Computed values

1. Pb3Te2Br2 (C2/m), -0.75% biaxial strain in the (001) plane: PBEsol atomic volume 35.9 Å3/atom
2. titanium aluminum bromide (TiAlBr$_6$) (R$\bar{3}$, no. 148): rVV10 computed band-gap energy 0.00 eV
3. Mn3B4 (Immm), -2.4% biaxial strain in the (100) plane, other dimensions held: PBEsol (remark: doubtful) E(ε) − E(0) 21.67 meV atom⁻¹
4. strontium bismuth oxide (Sr$_3$Bi$_2$O$_8$) (R$\bar{3}$m, no. 166): PBEsol atomic volume 16.7 Å3/atom
5. Sr2ZnAsPO8 (R3m): r2SCAN E$_{onset}$ (α = 10 μm⁻¹) 4.608 eV, reflectance at 589 nm 9.270 %, refractive index n (λ = 589 nm) 1.875, extinction coefficient κ (λ = 589 nm) 0.000, refractive index n (λ = 193 nm) 2.127, extinction coefficient κ (λ = 193 nm) 0.308
6. Ce3ZnN (P4/mmm), on the lattice of La3ZnN: HSE06 computed band-gap energy 0.00 eV
7. intermetallic NbRuCoAl (Pmmm, no. 47): HSE06 K$_0$ 198 GPa
8. lead manganese zinc fluoride (PbMnZnF$_6$) (P312, no. 149): WC (remark: doubtful) hole effective mass (harmonic mean over directions) 5.215 m_0
9. Sr$_2$AlTaO$_6$ (strontium aluminum tantalate) (P4/mmm, no. 123), ordering with P4/mmm symmetry, 33% of pairs unlike: r2SCAN atomic volume 12.1 Å3/atom
10. intermetallic CsKInBi (R3m, no. 160): r2SCAN electron effective mass m* 0.44 m_0
11. Cu8RhCoPt4 (P2/m): MACE-MPA-0 (machine-learned potential) (remark: without LO-TO splitting) ω$_{max}$(Γ) 238 cm^-1
12. rubidium beryllium antimonide (RbBeSb) (P6$_3$/mmc, no. 194): r2SCAN computed lowest direct band-gap energy E$_{dir}$ 1.197 eV
13. lead cadmium selenide (PbCdSe$_2$) (P3m1, no. 156), under an applied pressure of 2 GPa: HSE06 computed lowest direct band-gap energy E$_{dir}$ 1.814 eV, hole effective mass (harmonic mean over directions) 0.957 m_0
14. Rb3SF (Pm-3m): SevenNet-l3i5 (machine-learned potential) atomic volume 30.9 Å3/atom
15. intermetallic LiMgCu$_{12}$Al$_2$ (Imm2, no. 44), (010) plane strained biaxially by -1.6%: PBEsol electronic DOS in a window of about ±0.4 eV centered on the Fermi energy 0.266 states/eV per atom, E(ε) − E(0) 5.955 meV atom⁻¹, mean in-plane stress (negative in compression) -4.965 GPa
16. Al$_2$Ga$_2$N$_3$As (P3m1, no. 156): OFR2 atomic volume 13.4 Å3/atom
17. strontium copper palladium phosphide (Sr$_2$CuPd$_3$P$_4$) (P$\bar{4}$m2, no. 115): PBEsol+DMFT maximum dynamically screened moment of a d shell in the paramagnetic state 0.026 Bohr magnetons, maximum short-time (τ = 0) d-shell moment 0.796 Bohr magnetons, mass enhancement factor 1.016
18. intermetallic CaLaInSn (Amm2, no. 38): HSE06 transverse elastic wave velocity in the polycrystal 2.276 km s⁻¹, Debye temperature Θ$_D$ from the average sound velocity 237.6 K
19. intermetallic Fe$_5$Pt$_6$Co (Cmmm, no. 65): PET-OMat-S (machine-learned potential) K$_0$ 194 GPa
20. Al4SiC4 (P63mc): r2SCAN hole effective mass (harmonic mean over directions) 1.067 m_0
21. LiH$_2$I (P2$_1$/m, no. 11), (001) plane strained biaxially by -0.75%: LDA computed lowest direct band-gap energy E$_{dir}$ 4.599 eV
22. intermetallic Ta$_5$Pd$_2$ (I4/mmm, no. 139): PET-MAD-S 1.6 (machine-learned potential) softest optical mode frequency at q = 0 (negative if unstable) 65.38 cm^-1
23. CrNiGe (P63/mmc): PBEsol+DMFT (remark: not the ground state) maximum dynamically screened moment of a d shell in the paramagnetic state 2.342 Bohr magnetons, maximum short-time (τ = 0) d-shell moment 2.929 Bohr magnetons
24. intermetallic TaIrCo$_2$ (Amm2, no. 38): r2SCAN atomic volume 13.0 Å3/atom
25. Sn$_3$O$_4$ (tritin tetroxide) (P2$_1$/c, no. 14), +1.5% uniaxial deformation along [001], cell otherwise fixed: r²SCAN+rVV10 electron effective mass m* 0.54 m_0
26. intermetallic Ba$_5$Cd (C2/m, no. 12): r2SCAN K$_0$ 10 GPa
27. BaAgSeF (P4/nmm, no. 129): LDA Debye temperature Θ$_D$ from the average sound velocity 256.1 K
28. intermetallic Fe$_5$Co (P2/m, no. 10): PBEsol net spin moment 2.25 μB per atom
29. vanadium platinum sulfide (VPt$_2$S$_6$) (R$\bar{3}$, no. 148), ferromagnetic (10$\bar{1}$1) sheets with alternating magnetization: mBEEF net spin moment 0.00 μB per atom
30. Zr2NbS3Te3 (P3m1): LAK (remark: doubtful: it includes the strain energy of another functional's geometry) enthalpy of formation -1.11 eV per atom
31. Ta (Pm-3n): PET-OMat-S (machine-learned potential) atomic volume 18.6 Å3/atom [measured: Ta (P-421m): volume 18.44 Å³/atom (295 K, diffraction)]
32. intermetallic BaCu$_2$Ga (R$\bar{3}$m, no. 166): optB86b-vdW electronic DOS in a window of about ±0.2 eV centered on the Fermi energy 0.540 states/eV per atom, average electron speed at the Fermi level 5.479 10⁵ m/s